Task: estimate the PBEsol+D3(BJ) result for the (100) surface of In4AlN5 [I-4m2] (3.4 Å film) (remark: doubtful: it includes the strain energy of another functional's geometry).
Answer: surface energy per unit area 1.3 J m-2

Q: What does hybrid DFT (HSE06) give for cubic Ba2CaWO6?
A: The a is 8.395 Å, the ρ_calc is 6.674 g/cc, the average nearest-neighbor distance is 2.164 Å and the shortest nearest-neighbor distance is 1.915 Å.
Measurements on it find a = 8.388 Å.

Q: What does DFT (PBEsol) give for the (101) facet of tetragonal AgSn4 [No. 125] (4.4 Å thick film)?
A: The calculated energy gap is 0.0 eV.

Task: estimate the hybrid DFT (HSE06) result for the (110) facet of tetragonal CuBO2 [No. 122] (12.2 Å thick film).
Answer: average nearest-neighbor distance 1.600 Å, film thickness t from the outermost nuclear positions 11.54 Å and shortest nearest-neighbor distance 1.329 Å

Q: What does hybrid DFT (HSE06) give for tetragonal Hf3TaRu4 [No. 123]?
A: The electronic density of states near the Fermi level (within about 0.4 eV) is 0.421 states/eV per atom.

Task: estimate the r²SCAN+D3(BJ) result for a sheet of HfTaSe2Te2 [P2/m] (2 layers).
Answer: average nearest-neighbor distance 2.681 Å, thickness between the outermost atoms 10.28 Å and mean spacing of neighbouring layers 6.600 Å

Q: What does AM05 give for trigonal Ni2Au3CuSn6 [No. 162] (remark: doubtful: it includes the strain energy of another functional's geometry)?
A: The formation energy per atom is -0.1 eV per atom.

Task: estimate the hybrid DFT (HSE06) result for Te substituting for Se in Pb2CdS2Se [P1] (1 in 5).
Answer: calculated widest band gap in the vicinity of the Fermi level 1.528 eV and calculated HOMO-LUMO gap 1.528 eV

Task: estimate the rev-vdW-DF2 result for the (110) facet of tetragonal BaCuAs [No. 109] (6.2 Å thick film) (remark: doubtful: it includes the strain energy of another functional's geometry).
Answer: surface energy per unit area 0.7 J m-2

Q: What does optPBE-vdW give for orthorhombic Ca3Al2Si2 [No. 71] (remark: doubtful: it includes the strain energy of another functional's geometry)?
A: The formation energy per atom is -0.5 eV per atom.

Q: What does DFT (r2SCAN) give for a neutral Sn vacancy in Ca3SnF2 [Cmcm] (24-atom cell)?
A: The mean radial displacement of the defect's first coordination shell (positive outward) is 0.036 Å and the maximum change in position of a host atom is 0.132 Å.

Q: What does DFT (r2SCAN) give for the (100) facet of tetragonal Pd2CuAl [No. 139] (12.0 Å thick film)?
A: The work function φ is 4.6 eV.